Calculated properties

Formula  Space group  System  Functional  Remark  Result  measured
cubic lithium chromium oxide  Fd-3m, no. 227  -  r2SCAN meta-GGA  -  formation energy from the elements -2.43 eV/atom  -
orthorhombic Cs2Se2  Immm, no. 71  -  r2SCAN+rVV10  -  ρ 3.74 g cm⁻³; formation energy with respect to competing phases 43 meV/atom; atomisation energy per atom 2.88 eV/atom  -
orthorhombic copper(II) selenide  Cmcm, no. 63  -  r2SCAN+rVV10  -  energy width ΔE of the transparent range above the lowest plasmon resonance 0.00 eV; hyperbolic bandwidth 0.52 eV; C* 13; CIELAB L* 63; CIELAB a* -11; CIE 1976 colour parameter b* 7  -
cubic LiLu3O4  Pm-3m, no. 221  -  r2SCAN meta-GGA  -  ρ 10.38 g cm⁻³; formation energy with respect to competing phases 217 meV/atom; atomisation energy per atom 6.24 eV/atom; density of states at the Fermi level 0.18 per eV per atom  -
orthorhombic thorium diselenide  Pnma, no. 62  -  r2SCAN+rVV10  -  ρ 8.48 g cm⁻³; formation energy with respect to competing phases -91 meV/atom; atomisation energy per atom 5.96 eV/atom  density = 8.5 g/cm³ (orthorhombic, 298 K)
tetragonal CaSnTe2  P4/mmm, no. 123  -  r2SCAN meta-GGA  -  ε_inf 22.43  -
tetragonal Cd3Se  P4/mmm, no. 123  -  r2SCAN meta-GGA  -  calculated Eg 0.00 eV  -
Sr2YH7  Imm2  -  r2SCAN+rVV10  -  conduction-band effective mass 0.88 m₀  -
monoclinic CuAuCl4  C2/c, no. 15  -  optB86b-vdW  -  mean atomic volume 25.4 A^3/atom  -
cubic MgPdPb  F-43m, no. 216  -  r2SCAN meta-GGA  -  smallest principal plasma frequency ħω_p 7.05 eV; flat-surface solar absorptance 26 %; −ε′/ε″ (532 nm) 1.07; reflectance R at λ = 532 nm 55 %; visible light transmission (VLT) at 10 nm film thickness 65 %  -
orthorhombic BaTb2O4  Pnma, no. 62  -  r2SCAN meta-GGA  -  formation energy from the elements -3.58 eV/atom  -
KI2O5F  Pc  -  r2SCAN, of the electrons alone, at long wavelengths  -  birefringence 0.219; optical refractive index 1.780  -
orthorhombic PrYO3  Pnma, no. 62  -  r2SCAN meta-GGA  -  mean atomic volume 15.1 A^3/atom  -
La4Th  I4/mmm  -  r2SCAN+rVV10  -  ρ 7.51 g cm⁻³; formation energy with respect to competing phases 15 meV/atom; atomisation energy per atom 4.64 eV/atom; density of states at the Fermi level 1.41 per eV per atom  -
tetragonal SrPo2Te2  P4/nmm, no. 129  non-spin-polarized  r2SCAN meta-GGA  -  formation energy from the elements -0.78 eV/atom  -
Ra2MgF6  I4/mmm  -  HSE06 hybrid DFT  -  calculated Eg 8.52 eV  -
triclinic CaNbVO6  P1, no. 1  -  DFT (PBEsol)  -  ε_inf 4.74; lowest zone-center optical phonon frequency 132 cm^-1; frequency of the highest optical mode at the Γ point (LO–TO splitting included) 927 cm^-1; total hyperbolic bandwidth 653 cm^-1  -
orthorhombic YScB3H  Cmcm, no. 63  -  a learned potential, on a structure that the potential relaxed and DFT didn't  -  MLIP-relaxed volume (no DFT relaxation) 10.89 A^3/atom; formation energy from a machine-learning potential on its own relaxed structure without DFT relaxation -0.728 eV/atom; energy relative to competing phases from a machine-learning potential, on a geometry optimized with the potential but not with DFT 72 meV/atom  -
Zr2O3(CNO)2  P-1  -  r2SCAN+rVV10  -  ρ 2.96 g cm⁻³; formation energy with respect to competing phases 798 meV/atom; atomisation energy per atom 6.13 eV/atom  -
trigonal CaCuICl2  P-3m1, no. 164  -  r2SCAN+rVV10  -  separation ΔE between the top valence band and the next lower band at the hole band edge 0.00 eV; minimum CB to CB+1 separation ΔE_min around the CBM 0.15 eV; closest approach in energy of the top valence band to the next lower band around the VBM 0.00 eV; energy separation between the CBM and the opposite-spin conduction band edge 0.00 eV; splitting between the spin-up and spin-down valence band maxima 0.00 eV  -
rhombohedral ScAl3C3  R3m, no. 160  -  r2SCAN meta-GGA  -  mean atomic volume 11.6 A^3/atom  ScAl3C3 (P63/mmc): volume = 11.68 Å³/atom (diffraction)
orthorhombic CsYHgSe3  Cmcm, no. 63  -  r2SCAN+rVV10  -  net magnetic moment μ 0.00 μB/atom  -
cubic Ca3Ir4Si4  I-43m, no. 217  -  r2SCAN meta-GGA  -  mean atomic volume 18.6 A^3/atom  volume = 18.55 Å³/atom (diffraction)
monoclinic tricalcium tungstate  P21/c, no. 14  -  HSE06 hybrid DFT  -  calculated min. direct gap 4.98 eV; calculated band-gap energy (incl. SOC) 4.70 eV; ρ 5.17 g cm⁻³; formation energy with respect to competing phases 21 meV/atom  band gap = 3.6 eV (powder, diffuse reflectance)
tetragonal Ag2BeGeTe4  I-4, no. 82  -  r2SCAN+rVV10  -  formation energy from the elements -0.16 eV/atom  -
orthorhombic MgIr2Al  Pmma, no. 51  -  r2SCAN meta-GGA  -  net magnetic moment μ 0.00 μB/atom  -
monoclinic Sn2OF2  C2/m, no. 12  -  HSE06 hybrid DFT  -  calculated Eg 3.31 eV  -
trigonal lanthanum oxyselenide  P-3m1, no. 164  -  a symmetry test for piezoelectricity  -  absolute value of the piezoelectric charge constant d33 along the c axis 0.0 pC/N; maximum electromechanical coupling coefficient k_t² 0.0 %; d33,max 0.0 pC/N; piezoelectric coefficient e33 along the direction of its maximum 0.00 C/m2; highest e31,f of a substrate-clamped film 0.00 C/m2; maximum longitudinal piezoelectric voltage coefficient 0 mV m/N  -
Co3NiN  Pm-3m  -  r2SCAN meta-GGA  -  mean atomic volume 10.1 A^3/atom  -
tetragonal CsAlGeSe4  I-4, no. 82  -  r2SCAN+rVV10  without LO-TO splitting  highest phonon wavenumber at q = 0 (without LO–TO splitting) 403 cm^-1  -
Tl3(BH4)Br2  Imm2  -  r2SCAN+rVV10  -  mean atomic volume 21.9 A^3/atom  -
tetragonal LiLuO2  P-421m, no. 113  -  r2SCAN meta-GGA  -  formation energy from the elements -3.15 eV/atom  -